Relaxed structures from a DFT study of H on Te's site in Bi2Te3 (R-3m)

They can include metastable forms and reference structures, such as a clean host or a free molecule. Learned potentials proposed many of the starting structures, and made any amorphous part.

A periodic cell (Bi38HTe56, charge -3), relaxed in r2SCAN+rVV10 with forces of up to 0.15 eV/Å left:
95
Lattice="-4.3949 10.1496 -10.4599 -15.3822 3.8061 0 -4.3949 12.687 10.4599" pbc="T T T"
Bi -17.541 12.596 -8.463
Bi -13.216 12.592 -8.47
Bi -8.798 12.638 -8.46
Te -4.394 7.476 -6.787
Te -15.381 11.325 -6.767
Te -11 11.347 -6.755
Te -13.172 15.162 -6.758
Te -6.597 11.348 -6.739
Te -17.59 15.148 -6.734
Te -8.796 15.162 -6.741
H -4.398 9.238 -4.967
Te -10.984 6.289 -3.796
Te -6.577 6.312 -3.812
Te -17.594 10.125 -3.814
Te -13.187 10.092 -3.793
Te -8.789 10.078 -3.823
Te -15.393 13.91 -3.838
Te -11.017 13.881 -3.808
Te -6.565 13.859 -3.814
Te -17.646 17.662 -3.783
Te -13.18 17.709 -3.827
Te -8.795 17.696 -3.821
Bi -4.4 10.572 -3.725
Bi -6.498 8.934 -2.164
Bi -17.663 12.742 -2.177
Bi -8.695 12.662 -2.17
Bi -6.589 16.31 -2.175
Bi -15.488 16.476 -2.182
Bi -17.604 20.124 -2.176
Bi -8.761 5.044 -2.089
Bi -4.392 5.039 -2.092
Bi -10.964 8.837 -2.062
Bi -15.4 8.862 -2.078
Bi -13.206 12.644 -2.083
Bi -11.006 16.43 -2.116
Bi -13.193 20.239 -2.118
Bi -8.779 20.224 -2.099
Te -10.991 3.728 -0.06
Te -6.588 3.74 -0.056
Te -4.388 7.55 -0.051
Te -6.563 11.366 -0.072
Te -8.786 15.134 -0.088
Te -17.585 15.171 -0.056
Te -19.765 18.937 -0.066
Te -15.369 18.972 -0.063
Te -10.982 18.965 -0.064
Te -21.968 22.773 -0.066
Te -17.566 22.781 -0.056
Te -2.204 3.743 -0.046
Te -13.202 7.54 -0.045
Te -8.83 7.52 -0.022
Te -15.355 11.326 -0.003
Te -10.998 11.349 -0.046
Te -13.175 15.161 -0.047
Te -13.174 22.774 -0.049
Te -8.793 22.771 -0.05
Bi -8.729 10.126 1.904
Bi -4.409 10.101 1.929
Bi -15.468 13.929 1.884
Bi -6.592 13.875 1.933
Bi -17.601 17.688 1.933
Bi -8.781 17.662 1.938
Bi -19.777 21.388 1.855
Bi -15.344 6.289 2.027
Bi -10.938 6.348 2.003
Bi -6.573 6.285 1.982
Bi -17.564 10.098 1.997
Bi -13.164 10.127 2.007
Bi -11.024 13.878 1.983
Bi -13.197 17.682 1.976
Bi -15.394 21.495 1.972
Bi -10.975 21.498 1.993
Te -15.383 8.814 3.737
Te -10.944 8.836 3.706
Te -6.577 8.832 3.677
Te -17.591 12.641 3.685
Te -13.18 12.64 3.71
Te -8.763 12.623 3.676
Te -19.773 16.435 3.679
Te -15.392 16.426 3.681
Te -10.981 16.425 3.69
Te -6.58 16.413 3.662
Te -17.591 20.224 3.673
Te -13.189 20.226 3.698
Te -15.378 11.325 6.618
Te -10.974 11.354 6.631
Te -6.574 11.365 6.648
Te -17.567 15.163 6.653
Te -13.177 15.163 6.652
Te -8.778 15.171 6.653
Te -19.771 18.984 6.663
Bi -15.376 13.874 8.369
Bi -10.983 13.88 8.35
Bi -6.578 13.9 8.38
Bi -17.573 17.715 8.392

A periodic cell (Bi38HTe56, charge -2, atomic moments summing to 0.7 μB), relaxed in r2SCAN+rVV10:
95
Lattice="-4.3949 10.1496 -10.4599 -15.3822 3.8061 0 -4.3949 12.687 10.4599" pbc="T T T"
Bi -13.21 12.639 -8.464
Bi -17.539 12.659 -8.47
Bi -8.8 12.663 -8.461
Te -15.382 11.373 -6.77
Te -6.615 11.378 -6.755
Te -17.569 15.177 -6.771
Te -13.192 15.192 -6.75
Te -4.383 7.627 -6.742
Te -10.998 11.388 -6.744
Te -8.802 15.182 -6.725
H -19.776 15.016 -4.718
Te -10.98 6.349 -3.786
Te -6.548 6.428 -3.782
Te -13.182 10.14 -3.765
Te -8.751 10.133 -3.756
Te -17.611 10.222 -3.776
Te -6.607 13.834 -3.795
Te -15.435 13.928 -3.762
Te -11.012 13.911 -3.757
Te -17.571 17.665 -3.807
Te -13.188 17.717 -3.775
Te -8.775 17.69 -3.772
Bi -19.801 15.444 -2.934
Bi -13.179 5.073 -2.063
Bi -8.741 5.114 -2.08
Bi -4.397 5.095 -2.076
Bi -15.413 8.917 -2.063
Bi -6.403 9.048 -2.125
Bi -8.761 12.664 -2.06
Bi -17.754 12.819 -2.118
Bi -6.557 16.361 -2.064
Bi -15.434 16.466 -2.083
Bi -10.991 16.458 -2.059
Bi -17.616 20.168 -2.095
Bi -13.196 20.267 -2.073
Bi -8.782 20.251 -2.083
Bi -10.959 8.869 -2.042
Bi -13.22 12.667 -2.037
Te -10.972 3.776 -0.075
Te -6.596 3.789 -0.055
Te -21.97 22.778 -0.068
Te -17.572 22.795 -0.058
Te -2.208 3.787 -0.036
Te -13.206 7.595 -0.039
Te -8.784 7.6 -0.019
Te -4.394 7.6 -0.007
Te -15.408 11.4 -0.002
Te -11.011 11.393 0.005
Te -6.61 11.4 0.043
Te -17.57 15.198 0.042
Te -13.179 15.192 0.004
Te -8.788 15.199 -0.003
Te -19.77 18.933 -0.029
Te -15.378 18.998 -0.021
Te -10.982 18.994 -0.029
Te -13.187 22.815 -0.045
Bi -19.775 21.436 1.887
Bi -15.365 6.307 2.014
Bi -6.595 6.316 2.011
Bi -10.941 6.386 1.97
Bi -17.584 10.123 2.02
Bi -8.756 10.149 1.985
Bi -4.409 10.127 2.024
Bi -13.21 10.156 2.024
Bi -15.449 13.95 1.968
Bi -11.018 13.917 2.047
Bi -6.603 13.929 2.022
Bi -17.588 17.727 2.013
Bi -13.192 17.728 2.015
Bi -8.789 17.742 2.018
Bi -15.389 21.534 1.994
Bi -10.982 21.542 1.991
Te -15.401 8.826 3.747
Te -11.001 8.843 3.728
Te -6.597 8.84 3.743
Te -17.586 12.65 3.748
Te -15.381 16.471 3.741
Te -10.982 16.485 3.746
Te -6.577 16.486 3.721
Te -17.587 20.285 3.713
Te -13.186 20.282 3.723
Te -13.178 12.652 3.762
Te -8.78 12.662 3.751
Te -19.776 16.476 3.752
Te -15.383 11.345 6.668
Te -10.998 11.365 6.676
Te -6.592 11.39 6.672
Te -17.577 15.2 6.67
Te -13.174 15.224 6.668
Te -8.785 15.226 6.666
Te -19.78 19.042 6.68
Bi -15.371 13.927 8.385
Bi -10.984 13.928 8.367
Bi -6.585 13.944 8.391
Te -4.396 12.655 10.403

A periodic cell (Bi38HTe56, atomic moments summing to 0.7 μB), relaxed in r2SCAN+rVV10:
95
Lattice="-4.3949 10.1496 -10.4599 -15.3822 3.8061 0 -4.3949 12.687 10.4599" pbc="T T T"
Te -4.4 10.147 -10.454
Bi -17.6 12.727 -8.422
Bi -13.163 12.704 -8.441
Bi -8.777 12.681 -8.399
Te -4.398 7.635 -6.692
Te -15.382 11.435 -6.693
Te -10.995 11.41 -6.706
Te -6.579 11.399 -6.68
Te -17.599 15.206 -6.69
Te -13.162 15.208 -6.714
Te -8.784 15.22 -6.701
Te -17.6 10.165 -3.777
Te -15.372 13.971 -3.775
Te -8.81 17.771 -3.763
Te -10.988 6.347 -3.742
Te -6.598 6.375 -3.75
Te -13.194 10.147 -3.744
Te -8.814 10.149 -3.743
Te -10.997 13.947 -3.737
Te -6.59 13.951 -3.725
Te -17.604 17.746 -3.734
Te -13.18 17.75 -3.75
H -18.937 13.592 -3.127
Bi -6.567 8.947 -2.145
Bi -17.6 12.741 -2.111
Bi -6.627 16.534 -2.059
Bi -17.551 20.327 -2.074
Bi -13.188 5.084 -2.029
Bi -8.786 5.087 -2.032
Bi -4.391 5.109 -2.033
Bi -15.4 8.904 -2.023
Bi -11.005 8.881 -2.019
Bi -13.198 12.685 -2.02
Bi -8.802 12.687 -2.018
Bi -15.389 16.503 -2.038
Bi -10.996 16.489 -2.02
Bi -13.174 20.294 -2.027
Bi -8.788 20.31 -2.027
Bi -19.802 16.621 -1.899
Te -19.778 18.967 -0.073
Te -10.988 3.798 -0.003
Te -6.583 3.799 0.009
Te -2.208 3.804 0.002
Te -13.193 7.605 0.011
Te -8.776 7.627 0.003
Te -4.397 7.629 -0.011
Te -10.984 11.412 0.021
Te -6.607 11.41 0.026
Te -17.574 15.205 0.001
Te -13.186 15.22 0.01
Te -8.789 15.231 0.016
Te -15.388 19.025 -0.001
Te -10.988 19.026 0.007
Te -21.968 22.817 -0.005
Te -17.591 22.81 -0.008
Te -13.189 22.832 0
Te -15.315 11.381 0.079
Bi -10.927 6.38 2.013
Bi -6.567 6.355 2.025
Bi -13.206 10.148 2.045
Bi -4.397 10.138 2.04
Bi -17.585 10.152 2.02
Bi -11 13.955 2.043
Bi -13.186 17.767 2.042
Bi -15.38 21.565 2.031
Bi -15.371 6.341 2.067
Bi -8.808 10.135 2.074
Bi -15.382 13.934 2.052
Bi -6.619 13.92 2.051
Bi -17.561 17.731 2.056
Bi -8.794 17.767 2.057
Bi -19.787 21.633 2.104
Bi -10.986 21.572 2.052
Te -17.583 20.288 3.749
Te -10.966 8.846 3.79
Te -15.395 8.877 3.768
Te -6.582 8.868 3.766
Te -17.581 12.676 3.764
Te -13.182 12.683 3.776
Te -8.795 12.686 3.777
Te -19.778 16.487 3.762
Te -15.381 16.49 3.771
Te -10.993 16.495 3.765
Te -6.597 16.485 3.762
Te -13.196 20.298 3.762
Te -15.384 11.425 6.698
Te -10.963 11.426 6.695
Te -6.59 11.414 6.711
Te -17.582 15.229 6.71
Te -13.178 15.234 6.709
Te -8.796 15.238 6.713
Te -19.784 19.044 6.716
Bi -15.379 13.968 8.424
Bi -10.982 13.967 8.432
Bi -6.601 13.969 8.422

A periodic cell (Bi20HTe29, charge -1), relaxed in r2SCAN+rVV10 with forces of up to 0.11 eV/Å left:
50
Lattice="-10.9873 3.8061 0 -2.1975 6.3435 -10.4599 -2.1975 -8.8809 -10.4599" pbc="T T T"
Bi -13.144 0.014 -18.924
Bi -8.81 -0.083 -18.806
Te -6.616 -1.368 -17.163
Te -11.038 -1.344 -17.1
Te -13.283 2.49 -17.112
Te -8.841 2.461 -17.095
H -4.122 -1.184 -14.833
Te -6.625 1.259 -14.325
Te -13.15 -2.512 -14.223
Te -8.669 -2.507 -14.25
Te -11.075 1.284 -14.213
Te -13.157 5.116 -14.226
Te -8.762 5.095 -14.217
Bi -4.474 -0.491 -13.118
Bi -6.312 -3.635 -12.552
Bi -10.907 -3.855 -12.543
Bi -8.807 -0.018 -12.534
Bi -11.006 3.812 -12.494
Bi -6.577 3.766 -12.487
Bi -13.196 7.575 -12.486
Bi -13.238 -0.069 -12.361
Te -8.779 -5.109 -10.472
Te -11.058 -1.26 -10.527
Te -6.598 6.301 -10.467
Te -4.455 -5.113 -10.419
Te -6.691 -1.296 -10.389
Te -2.262 -1.283 -10.445
Te -4.388 2.447 -10.45
Te -8.801 2.517 -10.447
Te -10.99 6.328 -10.447
Bi -4.366 4.935 -8.498
Bi -2.237 -6.412 -8.378
Bi -8.762 -2.562 -8.363
Bi -4.426 -2.552 -8.392
Bi -11.056 1.269 -8.429
Bi -6.603 1.261 -8.389
Bi -2.212 1.261 -8.391
Bi -8.798 5.025 -8.391
Te -2.242 -3.864 -6.656
Te -8.837 -0.045 -6.676
Te -6.6 3.764 -6.658
Te -2.206 3.779 -6.665
Te -4.435 -0.053 -6.64
Te -11.025 3.739 -6.647
Te -2.191 -1.255 -3.79
Te -8.758 2.536 -3.8
Te -4.316 2.67 -3.781
Bi -2.195 1.277 -2.081
Bi -6.536 1.328 -2.037
Te -10.972 3.801 -0.002

A periodic cell (Bi20HTe29, charge -3), relaxed in r2SCAN+rVV10 with forces of up to 0.29 eV/Å left:
50
Lattice="-10.9873 3.8061 0 -2.1975 6.3435 -10.4599 -2.1975 -8.8809 -10.4599" pbc="T T T"
Te -4.39 -2.501 -20.865
Bi -13.154 0.04 -18.848
Bi -8.759 0.015 -18.805
Te -11.01 -1.285 -17.067
Te -6.608 -1.287 -17.089
Te -13.161 2.537 -17.122
Te -8.804 2.528 -17.073
H -4.183 -2.462 -15.336
Te -13.179 -2.423 -14.192
Te -8.762 -2.435 -14.222
Te -10.981 1.367 -14.196
Te -6.592 1.352 -14.2
Te -13.166 5.129 -14.166
Te -8.751 5.146 -14.138
Bi -4.39 -1.707 -13.656
Bi -10.98 -3.727 -12.454
Bi -6.522 -3.679 -12.547
Bi -8.71 0.094 -12.492
Bi -13.233 0.182 -12.475
Bi -6.587 3.747 -12.479
Bi -11.056 3.886 -12.475
Bi -13.209 7.534 -12.474
Te -8.829 -5.085 -10.376
Te -4.402 -5.045 -10.402
Te -10.941 -1.256 -10.36
Te -6.559 -1.271 -10.397
Te -8.779 2.549 -10.372
Te -4.368 2.495 -10.384
Te -10.982 6.353 -10.389
Te -6.586 6.379 -10.384
Te -2.183 -1.245 -10.327
Bi -8.729 -2.465 -8.455
Bi -2.179 -6.356 -8.361
Bi -11.044 1.27 -8.378
Bi -6.616 1.259 -8.36
Bi -4.38 4.984 -8.438
Bi -4.406 -2.538 -8.346
Bi -2.216 1.287 -8.335
Bi -8.786 5.075 -8.347
Te -2.213 -3.845 -6.575
Te -8.767 -0.014 -6.618
Te -4.406 -0.034 -6.587
Te -10.996 3.78 -6.598
Te -6.597 3.783 -6.623
Te -2.224 3.81 -6.588
Te -4.355 2.623 -3.751
Te -2.17 -1.224 -3.729
Te -8.768 2.621 -3.705
Bi -6.572 1.345 -1.971
Bi -2.181 1.323 -1.996

A periodic cell (Bi20HTe29, charge -3), relaxed in r2SCAN+rVV10 with forces of up to 0.21 eV/Å left:
50
Lattice="-10.9873 3.8061 0 -2.1975 6.3435 -10.4599 -2.1975 -8.8809 -10.4599" pbc="T T T"
Te -4.385 -2.505 -20.869
Bi -13.141 0.044 -18.856
Bi -8.748 0.008 -18.808
Te -11.002 -1.282 -17.067
Te -6.6 -1.302 -17.093
Te -13.166 2.523 -17.101
Te -8.807 2.518 -17.063
H -4.106 -2.04 -15.227
Te -13.174 -2.409 -14.197
Te -8.754 -2.439 -14.222
Te -6.566 1.327 -14.187
Te -10.975 1.363 -14.187
Te -13.161 5.101 -14.145
Te -8.738 5.143 -14.132
Bi -4.383 -1.563 -13.485
Bi -6.501 -3.659 -12.55
Bi -10.977 -3.728 -12.46
Bi -8.709 0.08 -12.483
Bi -13.233 0.207 -12.46
Bi -6.572 3.739 -12.472
Bi -11.028 3.878 -12.454
Bi -13.208 7.528 -12.469
Te -8.819 -5.08 -10.387
Te -4.39 -5.042 -10.397
Te -6.554 -1.278 -10.377
Te -10.941 -1.25 -10.354
Te -8.765 2.537 -10.359
Te -4.362 2.48 -10.379
Te -10.972 6.354 -10.386
Te -6.577 6.374 -10.387
Te -2.161 -1.25 -10.288
Bi -2.172 -6.359 -8.356
Bi -8.733 -2.468 -8.437
Bi -4.37 4.983 -8.443
Bi -4.397 -2.546 -8.318
Bi -11.021 1.26 -8.349
Bi -6.6 1.258 -8.331
Bi -2.198 1.294 -8.317
Bi -8.774 5.077 -8.344
Te -2.2 -3.858 -6.556
Te -8.748 -0.026 -6.584
Te -4.388 -0.034 -6.566
Te -10.983 3.785 -6.582
Te -6.586 3.788 -6.612
Te -2.21 3.836 -6.577
Te -4.337 2.64 -3.758
Te -2.164 -1.227 -3.724
Te -8.766 2.617 -3.709
Bi -2.168 1.338 -2.005
Bi -6.556 1.354 -1.976

A periodic cell (Bi20HTe29, atomic moments summing to 0.7 μB), relaxed in r2SCAN+rVV10:
50
Lattice="-10.9873 3.8061 0 -2.1975 6.3435 -10.4599 -2.1975 -8.8809 -10.4599" pbc="T T T"
Bi -13.138 -0.041 -18.963
Bi -8.776 -0.108 -18.874
Te -13.247 2.439 -17.164
Te -11.014 -1.353 -17.144
Te -6.59 -1.327 -17.132
Te -8.807 2.44 -17.107
Te -13.156 -2.531 -14.264
Te -8.733 -2.539 -14.311
Te -10.992 1.248 -14.265
Te -6.538 1.248 -14.281
Te -13.189 5.012 -14.272
Te -8.766 5.054 -14.272
H -4.359 -1.745 -13.477
Bi -10.95 -3.894 -12.591
Bi -6.513 -3.851 -12.645
Bi -8.748 -0.04 -12.568
Bi -4.385 -0.113 -12.525
Bi -10.973 3.762 -12.537
Bi -6.58 3.754 -12.533
Bi -13.185 7.551 -12.545
Bi -13.095 -0.104 -12.399
Te -11.05 -1.276 -10.584
Te -8.76 -5.111 -10.541
Te -4.427 -5.118 -10.476
Te -6.623 -1.299 -10.458
Te -2.218 -1.29 -10.452
Te -8.785 2.489 -10.48
Te -10.994 6.288 -10.485
Te -6.593 6.302 -10.478
Te -4.38 2.552 -10.4
Bi -2.229 -6.417 -8.431
Bi -4.394 -2.578 -8.423
Bi -10.994 1.246 -8.399
Bi -6.578 1.216 -8.436
Bi -2.195 1.271 -8.395
Bi -8.776 5.009 -8.42
Bi -4.368 4.991 -8.431
Bi -8.735 -2.625 -8.309
Te -2.222 -3.883 -6.688
Te -8.823 -0.085 -6.672
Te -4.418 -0.074 -6.674
Te -11.002 3.726 -6.662
Te -6.609 3.73 -6.672
Te -2.194 3.802 -6.645
Te -2.18 -1.279 -3.824
Te -8.769 2.492 -3.846
Te -4.372 2.538 -3.839
Bi -6.578 1.235 -2.062
Bi -2.188 1.235 -2.084
Te -10.976 3.763 -0.047

A periodic cell (Bi20HTe29, charge +1), relaxed in HSE06 with forces of up to 0.17 eV/Å left:
50
Lattice="-10.9873 3.8061 0 -2.1975 6.3435 -10.4599 -2.1975 -8.8809 -10.4599" pbc="T T T"
Bi -13.273 -0.078 -18.861
Bi -8.788 -0.015 -18.869
Te -11.024 -1.308 -17.18
Te -6.583 -1.31 -17.165
Te -13.193 2.496 -17.226
Te -8.78 2.453 -17.125
Te -13.224 -2.461 -14.319
Te -11.005 1.315 -14.289
Te -13.178 5.13 -14.277
Te -8.799 -2.5 -14.237
Te -6.563 1.32 -14.236
H -3.668 -2.931 -13.485
Bi -11.071 -3.732 -12.586
Bi -13.247 0.037 -12.566
Bi -11.01 3.809 -12.562
Bi -6.638 3.868 -12.581
Bi -13.152 7.694 -12.608
Bi -8.807 0.03 -12.542
Bi -6.769 -3.917 -12.382
Bi -4.381 0.232 -12.391
Te -8.782 -5.082 -10.575
Te -4.391 2.516 -10.573
Te -4.402 -5.068 -10.498
Te -2.204 -1.271 -10.474
Te -6.578 -1.232 -10.477
Te -8.792 2.545 -10.494
Te -10.993 6.359 -10.516
Te -6.608 6.352 -10.521
Te -10.899 -1.31 -10.399
Bi -2.158 -6.332 -8.479
Bi -11.002 1.241 -8.462
Bi -8.805 5.059 -8.471
Bi -4.417 -2.585 -8.416
Bi -8.78 -2.504 -8.391
Bi -6.627 1.229 -8.429
Bi -2.196 1.195 -8.418
Bi -4.435 5.143 -8.398
Te -2.208 -3.859 -6.713
Te -8.814 -0.024 -6.675
Te -4.416 -0.046 -6.701
Te -11.007 3.77 -6.715
Te -6.622 3.784 -6.723
Te -2.265 3.791 -6.689
Te -6.611 -1.25 -3.862
Te -2.19 -1.203 -3.843
Te -8.77 2.627 -3.846
Te -4.413 2.591 -3.799
Bi -6.639 1.233 -2.128
Bi -2.222 1.291 -2.101
Te -0.015 -0.006 -0.059

A periodic cell (Bi20HTe29, net moment 1 μB), relaxed in HSE06:
50
Lattice="-10.9873 3.8061 0 -2.1975 6.3435 -10.4599 -2.1975 -8.8809 -10.4599" pbc="T T T"
Bi -13.152 -0.004 -18.982
Bi -8.808 0.007 -18.916
Te -11.023 -1.309 -17.202
Te -6.614 -1.323 -17.176
Te -13.225 2.481 -17.228
Te -8.791 2.44 -17.134
Te -13.197 -2.472 -14.304
Te -8.806 -2.49 -14.272
Te -10.98 1.319 -14.29
Te -6.578 1.309 -14.221
Te -13.207 5.112 -14.249
H -3.557 -2.917 -13.551
Bi -6.607 -3.768 -12.634
Bi -11.029 -3.748 -12.559
Bi -13.208 0.062 -12.585
Bi -6.65 3.875 -12.573
Bi -13.171 7.68 -12.588
Bi -8.81 0.025 -12.531
Bi -11.008 3.825 -12.546
Bi -4.414 0.204 -12.357
Te -8.797 -5.101 -10.509
Te -4.417 -5.061 -10.517
Te -6.612 -1.258 -10.452
Te -2.221 -1.285 -10.475
Te -8.813 2.526 -10.487
Te -4.423 2.492 -10.544
Te -11.023 6.326 -10.501
Te -6.61 6.336 -10.512
Te -10.914 -1.323 -10.382
Bi -2.193 -6.339 -8.476
Bi -8.801 5.06 -8.452
Bi -4.433 -2.578 -8.418
Bi -8.811 -2.531 -8.393
Bi -11.018 1.236 -8.444
Bi -6.642 1.206 -8.413
Bi -2.193 1.237 -8.393
Bi -4.393 5.12 -8.367
Te -2.235 -3.879 -6.708
Te -4.441 -0.066 -6.691
Te -8.844 -0.048 -6.666
Te -11.018 3.758 -6.702
Te -6.632 3.765 -6.72
Te -2.233 3.778 -6.713
Te -6.617 -1.223 -3.827
Te -2.204 -1.208 -3.829
Te -8.779 2.615 -3.808
Te -4.41 2.609 -3.817
Bi -6.602 1.304 -2.06
Bi -2.216 1.324 -2.1
Te -0.036 -0.014 -0.056

A periodic cell (Bi20HTe29, charge -1), relaxed in HSE06 with forces of up to 0.12 eV/Å left:
50
Lattice="-10.9873 3.8061 0 -2.1975 6.3435 -10.4599 -2.1975 -8.8809 -10.4599" pbc="T T T"
Te -15.334 1.259 -20.899
Bi -13.116 -0.031 -18.927
Bi -8.802 -0.085 -18.727
Te -13.184 2.486 -17.161
Te -11.031 -1.353 -17.086
Te -6.552 -1.348 -17.111
Te -8.845 2.476 -17.115
H -4.302 -1.177 -14.383
Te -6.629 1.339 -14.284
Te -13.121 5.151 -14.25
Te -13.163 -2.54 -14.166
Te -8.635 -2.54 -14.204
Te -11.125 1.239 -14.178
Te -8.778 5.076 -14.19
Bi -4.394 -0.083 -12.899
Bi -10.868 -3.81 -12.491
Bi -6.171 -3.848 -12.496
Bi -13.575 -0.066 -12.479
Bi -8.839 -0.061 -12.533
Bi -11.017 3.724 -12.498
Bi -6.603 3.795 -12.468
Bi -13.147 7.617 -12.448
Te -11.003 -1.275 -10.466
Te -4.426 -5.179 -10.375
Te -8.738 -5.138 -10.448
Te -6.598 -1.275 -10.449
Te -2.252 -1.311 -10.441
Te -8.79 2.519 -10.447
Te -4.363 2.527 -10.425
Te -10.975 6.302 -10.427
Te -6.585 6.308 -10.428
Bi -8.784 -2.507 -8.482
Bi -11.04 1.245 -8.463
Bi -4.434 -2.569 -8.371
Bi -6.582 1.221 -8.412
Bi -2.196 1.239 -8.412
Bi -8.776 5.001 -8.383
Bi -4.348 4.956 -8.432
Bi -2.155 -6.422 -8.335
Te -2.208 -3.852 -6.674
Te -4.416 -0.063 -6.665
Te -8.805 -0.043 -6.717
Te -11.007 3.734 -6.673
Te -6.583 3.738 -6.666
Te -2.186 3.758 -6.665
Te -2.163 -1.287 -3.758
Te -8.733 2.555 -3.743
Te -4.31 2.561 -3.726
Bi -2.17 1.185 -2.048
Bi -6.551 1.266 -1.998

A periodic cell (Bi20HTe29, charge -2, net moment 1 μB), relaxed in HSE06 with forces of up to 0.11 eV/Å left:
50
Lattice="-10.9873 3.8061 0 -2.1975 6.3435 -10.4599 -2.1975 -8.8809 -10.4599" pbc="T T T"
Te -4.391 -2.546 -20.892
Bi -13.142 0.023 -18.903
Bi -8.778 -0.037 -18.824
Te -6.627 -1.341 -17.176
Te -11.013 -1.322 -17.125
Te -13.245 2.494 -17.136
Te -8.816 2.466 -17.105
H -4.128 -1.407 -14.98
Te -8.744 -2.485 -14.198
Te -13.161 -2.448 -14.171
Te -6.578 1.184 -14.232
Te -11.001 1.316 -14.153
Te -13.138 5.086 -14.154
Te -8.73 5.079 -14.141
Bi -4.503 -0.945 -13.228
Bi -10.958 -3.81 -12.495
Bi -6.429 -3.577 -12.542
Bi -8.777 -0.003 -12.473
Bi -6.551 3.721 -12.465
Bi -11.008 3.845 -12.46
Bi -13.201 7.522 -12.473
Bi -13.236 0.106 -12.426
Te -6.582 6.306 -10.45
Te -8.809 -5.112 -10.442
Te -4.419 -5.068 -10.424
Te -10.999 -1.268 -10.421
Te -8.766 2.506 -10.392
Te -4.366 2.457 -10.39
Te -10.973 6.329 -10.411
Te -6.644 -1.312 -10.348
Te -2.182 -1.305 -10.345
Bi -4.362 4.943 -8.483
Bi -2.221 -6.397 -8.383
Bi -8.769 -2.509 -8.41
Bi -11.04 1.24 -8.394
Bi -8.785 5.036 -8.371
Bi -4.407 -2.568 -8.345
Bi -2.194 1.25 -8.347
Bi -6.595 1.262 -8.335
Te -6.588 3.764 -6.651
Te -2.211 3.771 -6.662
Te -2.218 -3.887 -6.631
Te -8.778 -0.055 -6.646
Te -4.402 -0.062 -6.616
Te -10.991 3.742 -6.635
Te -2.168 -1.258 -3.725
Te -8.761 2.562 -3.722
Te -4.319 2.671 -3.74
Bi -6.532 1.337 -2.007
Bi -2.185 1.316 -2.046

A periodic cell (Bi20HTe29, charge -3), relaxed in HSE06 with forces of up to 0.20 eV/Å left:
50
Lattice="-10.9873 3.8061 0 -2.1975 6.3435 -10.4599 -2.1975 -8.8809 -10.4599" pbc="T T T"
Bi -13.158 0.095 -18.802
Bi -8.751 0.063 -18.8
Te -10.997 -1.244 -17.074
Te -6.585 -1.247 -17.06
Te -13.222 2.545 -17.052
H -4.473 -3.468 -15.258
Te -13.163 -2.399 -14.15
Te -8.753 -2.383 -14.165
Te -10.966 1.42 -14.181
Bi -4.374 -2.041 -14.14
Te -6.594 1.405 -14.144
Te -13.168 5.206 -14.116
Te -8.77 5.204 -14.115
Bi -6.506 -3.575 -12.467
Bi -13.225 0.207 -12.524
Bi -8.718 0.163 -12.488
Bi -6.607 3.803 -12.48
Bi -11.08 3.946 -12.462
Bi -13.211 7.598 -12.462
Bi -10.965 -3.679 -12.424
Te -2.184 -8.795 -10.364
Te -4.383 -5.005 -10.393
Te -10.969 -1.22 -10.36
Te -6.61 -1.237 -10.36
Te -2.198 -1.236 -10.381
Te -8.791 2.604 -10.365
Te -4.381 2.582 -10.381
Te -10.981 6.401 -10.383
Te -6.581 6.427 -10.364
Te -8.808 -5.021 -10.338
Bi -8.745 -2.436 -8.459
Bi -4.404 -2.49 -8.351
Bi -11.057 1.32 -8.398
Bi -6.633 1.331 -8.352
Bi -2.231 1.288 -8.416
Bi -4.381 5.019 -8.43
Bi -2.182 -6.318 -8.332
Bi -8.797 5.127 -8.339
Te -6.611 -3.762 -6.654
Te -8.777 0.048 -6.666
Te -2.225 3.748 -6.675
Te -2.217 -3.783 -6.597
Te -4.416 0.016 -6.635
Te -11.015 3.824 -6.643
Te -6.608 3.83 -6.632
Te -2.179 -1.177 -3.69
Te -8.758 2.669 -3.668
Te -4.356 2.67 -3.671
Bi -6.569 1.381 -1.974
Bi -2.191 1.368 -1.966

A periodic cell (Bi20HTe29, charge -1, net moment 2 μB), relaxed in HSE06 with forces of up to 0.16 eV/Å left:
50
Lattice="-10.9873 3.8061 0 -2.1975 6.3435 -10.4599 -2.1975 -8.8809 -10.4599" pbc="T T T"
Bi -13.118 -0.014 -18.919
Bi -8.746 -0.021 -18.872
Te -10.985 -1.33 -17.151
Te -13.192 2.477 -17.195
Te -6.586 -1.305 -17.144
Te -13.139 -2.526 -14.243
Te -8.754 -2.526 -14.238
Te -10.962 1.27 -14.234
Te -6.566 1.271 -14.241
Te -13.164 5.065 -14.235
Te -8.762 5.06 -14.217
H -4.384 -1.596 -13.626
Bi -6.553 -3.826 -12.61
Bi -4.39 -0.051 -12.571
Bi -13.206 -0.002 -12.63
Bi -10.963 -3.83 -12.517
Bi -8.778 -0.022 -12.498
Bi -10.987 3.777 -12.491
Bi -6.576 3.782 -12.495
Bi -13.182 7.585 -12.493
Te -8.759 -5.128 -10.499
Te -4.389 -5.09 -10.466
Te -10.979 -1.286 -10.461
Te -2.206 -1.296 -10.45
Te -8.779 2.504 -10.456
Te -10.978 6.294 -10.462
Te -6.58 6.317 -10.467
Te -13.176 10.123 -10.469
Te -6.577 -1.277 -10.444
Te -4.376 2.576 -10.374
Bi -2.212 -6.382 -8.422
Bi -4.413 -2.583 -8.407
Bi -8.819 -2.518 -8.449
Bi -11.012 1.222 -8.429
Bi -6.574 1.225 -8.407
Bi -2.191 1.237 -8.408
Bi -8.77 5.033 -8.388
Bi -4.357 5.006 -8.397
Te -6.607 -3.869 -6.693
Te -2.213 -3.877 -6.685
Te -8.812 -0.064 -6.694
Te -4.407 -0.071 -6.677
Te -10.992 3.729 -6.683
Te -6.604 3.737 -6.664
Te -2.182 3.778 -6.665
Te -2.165 -1.25 -3.756
Te -8.771 2.538 -3.765
Te -4.369 2.559 -3.78
Bi -6.572 1.248 -2.031
Bi -2.178 1.278 -2.037
